* (114)-oriented Zn2SnP2Te surface (I-4m2): r²SCAN surface energy 0.66 J/m2
* (010)-oriented HBO surface (Pmmn): r2SCAN+rVV10 (remark: perhaps lowered by a distortion) surface energy 0.14 J/m2
* MoBO3 (R-3c): HSE06 formation energy -2.10 eV/atom
* wurtzite InSb (P63mc): HSE06 calculated least direct gap 0.37 eV [measured: InSb (sphalerite, F-43m): band gap = 0.17 eV (300 K, direct)]
* MgSc3CrZr3N8 (R-3m): r²SCAN (remark: the magnetic order is undecided) largest atomic moment 2.43 μB, magnetisation 0.00 T, size of the spin polarisation at Fermi level 0.00 %, lead of parallel spins over the best other order -1.6 meV per magnetic atom
* 2H-WS2 (P63/mmc), temperature: 300: r2SCAN+rVV10 lattice thermal conductivity along c at 300 K by the Boltzmann equation in r2SCAN 3.90 W/(m K) [measured: thermal conductivity = 2.9 W/(m K) (along c, 295 K, frequency-domain thermoreflectance)]
* AlTi3B6O16 (Cm): r2SCAN+U (remark: the magnetic order is undecided) largest atomic moment 0.62 μB, magnetisation 0.06 T, lead of parallel spins over the best other order -0.3 meV per magnetic atom
* Ba3GaTe4I (I4/mcm), (110) surface: r²SCAN surface energy 0.32 J/m2
* TiWRu4BeSi (R3m), temperature: 300: Boltzmann equation in PET-MAD, on a structure that the potential relaxed and DFT didn't mean lattice thermal conductivity at 300 K by the Boltzmann equation in a learned potential 11.85 W/(m K), lattice thermal conductivity in its best direction at 300 K by the Boltzmann equation in a learned potential 12.86 W/(m K), lattice thermal conductivity in its worst direction at 300 K by the Boltzmann equation in a learned potential 9.84 W/(m K), ratio of the best direction's lattice thermal conductivity to the worst's at 300 K by the Boltzmann equation in a learned potential 1.31, mean lattice thermal conductivity with one isotope of each element at 300 K by the Boltzmann equation in a learned potential 12.59 W/(m K), mean width of the phonons, as a share of their frequency, at 300 K by the Boltzmann equation in a learned potential 0.58 %
* La3ThO5N (P-3m1): HSE06 formation energy -3.19 eV/atom
* (112)-oriented KPt2In surface (I-42d): r2SCAN+rVV10 (remark: perhaps lowered by a distortion) surface energy 0.11 J/m2
* Ba3SrNiO5 (P4/nmm): r2SCAN+U, with HSE06's ε∞ static dielectric constant 35.9
* Sc5MgOs4 (P4/m): r²SCAN volume 17.4 Å³/atom
* Hf3SnO8 (Immm): r²SCAN magnetic moment 0.00 μB/atom
* CoGe (P6/mmm): r²SCAN magnetic moment 0.00 μB/atom
* CaYSe2 (P4/mmm), start: r²SCAN: G0W0@r2SCAN quasiparticle weight Z at the Fermi level by G0W0 from r2SCAN 0.68, narrowing of the bands at the Fermi level by G0W0 from r2SCAN -2 %, occupied bandwidth by G0W0 from r2SCAN 1.60 eV
* (21-31)-oriented TlPbF3 surface (R3m): r2SCAN+rVV10 (remark: perhaps lowered by a distortion) surface energy 0.26 J/m2
* Zr3N2 (R-3m): GGA-PBEsol calculated band gap 0.00 eV
* cubic pyrochlore Bi2Ti2O7: r2SCAN+rVV10 volume 12.4 Å³/atom
* spinel LiTi2O4 (Fd-3m): r²SCAN (remark: the magnetic order is undecided) largest atomic moment 0.20 μB, magnetisation 0.09 T, size of the spin polarisation at Fermi level 23 %, lead of parallel spins over the best other order 4 meV per magnetic atom
* Sr3UO6 (P21/c): r2SCAN+U density 6.13 g/cm³, energy above competing phases 6 meV/atom
* CdIn (R-3m): LDA magnetic moment 0.00 μB/atom
* Sc6Zr2N7 (Fm-3m): r²SCAN phonon-limited resistivity at 300 K along the best direction in r2SCAN 19.64 μΩ cm, ratio of the highest to the lowest resistivity by direction in r2SCAN 1.00, phonon-limited resistivity at 77 K by Ziman's formula 0.73 μΩ cm, rise of the phonon-limited resistivity with temperature at 300 K in r2SCAN 0.505 % per K, Drude lifetime of the electrons at 300 K in r2SCAN 16.0 fs, plasma energy in r2SCAN 3.95 eV
* Mn4Al4Si3 (I4/mmm): r²SCAN formation energy -0.25 eV/atom